## Sc6RhTe2 [P-62m]
DFT (r2SCAN) results
calculated VBM–CBM gap: 0.00 eV
experiment: band gap = 0 eV (a metal, no gap)

## Ag3BaF6 [Cmmm]
hybrid DFT (HSE06) results
calculated VBM–CBM gap: 1.25 eV

## monoclinic GaTe [C2/m], start: r²SCAN
GW (G0W0@r2SCAN) results
calculated VBM–CBM gap: 1.62 eV
experiment: band gap = 1.8 eV (monoclinic, direct)

## Ag2PbGeS4 [Ama2]
DFT (r2SCAN) results
calculated VBM–CBM gap: 1.72 eV
experiment: band gap = 1.68 eV (orthorhombic)

## LiCuCO3 [Ibca]
hybrid DFT (HSE06) results
calculated VBM–CBM gap: 4.25 eV

## NaSmTiO4 [P4/nmm]
DFT (r2SCAN) results
remark: 4f levels left out
calculated VBM–CBM gap: 3.03 eV

## In2MgS4 [R-3m]
hybrid DFT (HSE06) results
calculated VBM–CBM gap: 1.97 eV

## Sc2CO [R-3m]
DFT (PBEsol) results
calculated VBM–CBM gap: 0.00 eV